Calculated properties

Formula; Space group; Case; Method; Remark; Result; lab value
ordered Sn0.5Si0.5HfO4; Imm2; neutral V_Hf (site 1 of 2), simulation box of 24 atoms; PBE; -; "total spin moment per cell 3.998 μ_B; maximum site-projected spin moment 0.369 μ_B"; -
AgSb2AlTe5; P3m1; -; LDA; -; DOS within ~0.4 eV of E_F 0.261 states/eV per atom; -
InGaAlN3; P3m1; -; PBE; -; lowest Γ-point phonon frequency excluding acoustic modes (imaginary reported as negative) 92.62 1/cm; -
alpha-zirconium; -; -; PBE; -; volume per atom 23.4 Å3/atom; volume 23.28 Å³/atom (diffraction)
Hf4CN2; I-4m2; (100) surface, thickness t = 4.5 Å; PBEsol; -; "mean NN distance 2.211 angstrom; vertical distance between the film's topmost and bottommost nuclei 2.563 angstrom; minimum atomic pair distance r_min 2.151 angstrom"; -
Tl4O3; P21/m; sheet, 1 layer; LDA; -; conduction band minimum below the vacuum level 3.88 eV; -
ordered NiGe0.5Si0.5; P21/m; (010) surface, thickness t = 5.1 Å; LDA; -; work function 4.59 eV; -
SnSi7Ge3C5; Cm; -; r2SCAN; doubtful: the cell and its end members may not have kept one structure; enthalpy of mixing ΔH_mix from the I-4m2 end members SnSi7Ge8 and SnSi7C8 462.3 meV atom⁻¹; -
LaAu2Sn; Fm-3m; (110) surface, thickness t = 10.3 Å; MACE-MPA-0 (machine-learned potential); -; surface formation energy 0.69 J m⁻²; -
chalcopyrite cadmium germanium diarsenide; -; -; LDA; -; volume per atom 24.8 Å3/atom; -
HfTa2Nb2C5; Cm; (010) surface, thickness t = 4.5 Å; PBEsol; -; DOS within ~0.2 eV of E_F 0.334 states/eV per atom; -
AlGa2N3; Fmm2; 2D sheet, 2-layer; r²SCAN+rVV10; -; cleaving energy 0.09 J m⁻²; -
wolframite-type ScTaO4; P2/c; Zr substituting for Sc, 1 in 4; r2SCAN; -; energy of substitution 2.01 eV; -
silicon ditelluride; -; 2D sheet; optB86b-vdW; -; DOS within ~0.4 eV of E_F 0.459 states/eV per atom; -
CsFe2As2; I4/mmm; -; MACE-MPA-0 (machine-learned potential); -; volume per atom 22.1 Å3/atom; -
Sb2SeTe2; P1; neutral Te_Se (3-fold site), simulation box of 30 atoms; PBE+D3(BJ); -; "average outward displacement of the defect's nearest neighbors 0.050 angstrom; max. displacement of host atoms 0.060 angstrom"; -
lutetium(III) fluoride; P-3m1; (11-20) surface, thickness t = 7.7 Å; HSE06; -; conduction band minimum below the vacuum level 1.64 eV; -
BN; P-6m2; sheet, 2 layers; r²SCAN+rVV10; doubtful; conduction band minimum below the vacuum level 1.02 eV; BN (cubic, F-43m): electron affinity -0.3 eV
ZnSnS2; R3m; 2D sheet, 3-layer; LDA; doubtful; ionization potential (IP) 5.52 eV; -
chalcopyrite CuInSe2; I-42d; (110) surface, 8.2 Å film; LDA; doubtful: it includes the strain energy of another functional's geometry; surface formation energy 0.53 J m⁻²; -
LiMg2Pt; Fm-3m; (110) surface, thickness t = 4.5 Å; PBEsol; -; surface formation energy 1.03 J m⁻²; -
wurtzite aluminum monophosphide; P63mc; (11-20) surface, thickness t = 11.7 Å; rSCAN; doubtful: it includes the strain energy of another functional's geometry; surface formation energy 0.94 J m⁻²; -
ordered Ge0.75Si0.25; R3m; (11-20) surface, slab thickness 9.9 Å, H-passivated; HSE06@PBE; -; conduction band minimum below the vacuum level 3.13 eV; -
2H-germanium carbide; -; (10-10) surface, slab thickness 8.4 Å, H-passivated; HSE06@PBE; -; ionization potential (IP) 4.97 eV; -